DFT results

- Hf3S2SeTe3 (No. 146), two-dimensional crystal, N = 2 layers: HSE06+D3(BJ) computed smallest direct gap 1.228 eV
- CuBiO3, (001)-oriented slab, film thickness ~13 Å, plane indexed on the ordered lattice, P replacing the outermost Bi atoms: PBEsol+D3(BJ) (remark: doubtful: the gap is so narrow that the bands may be crossed or inverted) computed smallest direct gap 0.138 eV
- RbTlCdSe2 (No. 12): DFT-HSE06 computed smallest direct gap 2.354 eV, hole mass (harmonic mean over directions) 1.002 m_e
- orthorhombic silicon diphosphide (No. 62), two-dimensional crystal, 1-layer-thick film: r2SCAN+rVV10 computed smallest direct gap 1.732 eV; vs lab value: bulk SiP2 (orthorhombic layered, Pnma): smallest direct gap 2.26 eV (polarisation-resolved reflectance contrast)
- LuBiO3 (No. 161): HISS computed smallest direct gap 5.163 eV
- WMo2Se6 (No. 8): r2SCAN+D3(BJ) computed smallest direct gap 1.568 eV
- stishovite (silicon(IV) oxide), (100) slab, 10.5 Å thick film: HSE06@PBE computed smallest direct gap 6.743 eV; vs lab value: bulk SiO2 (P42/mnm): optical gap 8.75 eV (single crystal, 290 K, optical absorption threshold)
- SrScCuTe3 (No. 63), (110) slab, 12.1 Å thick film: DFT-HSE06 computed smallest direct gap 1.625 eV
- SrCa4S5 (No. 12), (100) slab, 11.6 Å thick film: DFT-HSE06 computed smallest direct gap 2.240 eV
- CdHg2Se2Te (No. 36), (110) slab, 19.8 Å thick film: SOGGA computed smallest direct gap 0.338 eV
- Bi2S2Te (R3m), sheet, 1 layer: evGW0@PBEsol computed smallest direct gap 1.905 eV
- Cd3Se2Te (Fdd2): mTASK computed smallest direct gap 2.019 eV
- SrBi2O6 (No. 162), (11-20) slab, 11.2 Å thick film: DFT-PBEsol computed smallest direct gap 0.777 eV
- PbAt2 (R-3m), sheet, 2 layers: HLE17 computed smallest direct gap 2.689 eV
- AgCl (silver monochloride) (No. 160), (11-20) slab, 4.2 Å thick film: HISS computed smallest direct gap 4.099 eV; vs lab value: bulk AgCl (phase not stated): smallest direct gap 5.46 eV (4.2 K, exciton peak plus binding energy, optical absorption)
- wurtsalt ZnZrN2 (No. 156), (11-20) slab, 6.5 Å thick film: DFT-r2SCAN computed smallest direct gap 2.651 eV